Computed values

- monoclinic Sn₄AuPd₆Ag (C2/m), biaxial ε_∥ = +1%, (001) plane: PET-OMAD-S (machine-learned potential) volume per atom 16.9 Å³/atom
- tetragonal Ni₅PtFe₂ (P4/mmm): EAM (force field) volume per atom 11.3 Å³/atom
- CdZnSSe (P3m1): Stillinger-Weber (force field) volume per atom 23.7 Å³/atom
- tetragonal ZrSc₂MgO₆ (P4/mmm): DFT-PBEsol volume per atom 12.1 Å³/atom
- AgNi3InBi (P-6m2): PET-OMat-S (machine-learned potential) volume per atom 16.4 Å³/atom
- rhombohedral GdNa₃Br₆ (R3), uniaxially strained by -0.75% along [0001]: DFT-PBE volume per atom 32.4 Å³/atom
- cubic PbGaTa₆ (Pm-3): MACE-MPA-0 (machine-learned potential) volume per atom 17.9 Å³/atom
- alpha-Zn3P2 (P42/nmc): SevenNet-0 (machine-learned potential) volume per atom 18.9 Å³/atom [experiment: volume = 18.59 Å³/atom (diffraction)]
- trigonal Ga₂NAs (P3m1): DFT-PBE volume per atom 17.6 Å³/atom
- Sn3GeSi2N8 (Pm), +1% biaxial strain in the (100) plane: SevenNet-l3i5+D3(BJ) (machine-learned potential) volume per atom 13.9 Å³/atom
- hexagonal Pt₂Ge (P6₃/mmc): DFT-PBEsol (remark: doubtful: it relaxed to a cell whose proportions differ from the given one's by over 8%) volume per atom 15.3 Å³/atom
- MgGeN2 (R3m): PET-OMat-S (machine-learned potential) volume per atom 12.3 Å³/atom
- CdI2-type PtSe₂: PBE+D3(BJ) volume per atom 19.8 Å³/atom [experiment: volume = 20.18 Å³/atom (diffraction)]
- BaAl2HfO6 (P4/mmm), at 7.5 GPa: DFT (r2SCAN) volume per atom 10.1 Å³/atom
- β-Li₂SO₄, uniaxially strained by -1% along [010]: RPBE volume per atom 13.1 Å³/atom [experiment: unstrained Li2SO4 (P21/c): volume = 11.70 Å³/atom (diffraction)]
- tetragonal TaLaO₄ (P-4m2): DFT-PBE volume per atom 12.8 Å³/atom [experiment: TaLaO4 (Cmc21): volume = 13.70 Å³/atom (diffraction)]
- orthorhombic NbTiO₄ (Pmn2₁): DFT-PBE volume per atom 11.3 Å³/atom
- WSiC2 (Pm), +1% uniaxial strain along [010]: DFT (r2SCAN) volume per atom 11.7 Å³/atom
- rhombohedral Al₂ScIn₂N₅ (R3m): DFT-PBE volume per atom 13.5 Å³/atom
- orthorhombic MoWN₂ (Imm2): DFT (r2SCAN) volume per atom 10.2 Å³/atom
- monoclinic HgCd₄S₂Te₃ (Cm): DFT-PBE volume per atom 32.0 Å³/atom
- tetragonal GaInHgTe₄ (I-4), biaxial ε_∥ = +0.75%, (001) plane: PET-OMAD-S (machine-learned potential) volume per atom 33.4 Å³/atom
- monoclinic Sn₂Cu₂AgPd₃ (Pm): DFT-PBE volume per atom 16.4 Å³/atom
- rhombohedral Cu₇AgO₄ (R-3m), uniaxially strained by -1.5% along [1-100]: DFT-PBE volume per atom 14.1 Å³/atom
- CuPt-ordered GaInSb₂ (R3m): MACE-MPA-0+D3(BJ) (machine-learned potential) volume per atom 31.7 Å³/atom
- rock salt SnS: DFT (r2SCAN) volume per atom 24.4 Å³/atom [experiment: volume = 24.39 Å³/atom (diffraction)]
- Sn (Ia-3): DFT (LDA) volume per atom 29.9 Å³/atom [experiment: Sn (I41/amd): volume = 27.06 Å³/atom (298 K, diffraction)]
- CuPt-ordered GaInAs₂, biaxial ε_∥ = +3%, (0001) plane: PET-OMat-S (machine-learned potential) volume per atom 28.0 Å³/atom
- orthorhombic TiCs₂Cl₄Br₂ (Imm2): PET-OMAD-S (machine-learned potential) volume per atom 30.8 Å³/atom
- tetragonal Al₃As₂Sb (I-4m2): MACE-MPA-0 (machine-learned potential) volume per atom 25.3 Å³/atom
- B2 YTl: DFT (r2SCAN) volume per atom 26.9 Å³/atom [experiment: volume = 26.39 Å³/atom (diffraction)]
- Ti2ZrCN2 (P3m1), -1% uniaxial strain along [1-100]: DFT (r2SCAN) volume per atom 10.6 Å³/atom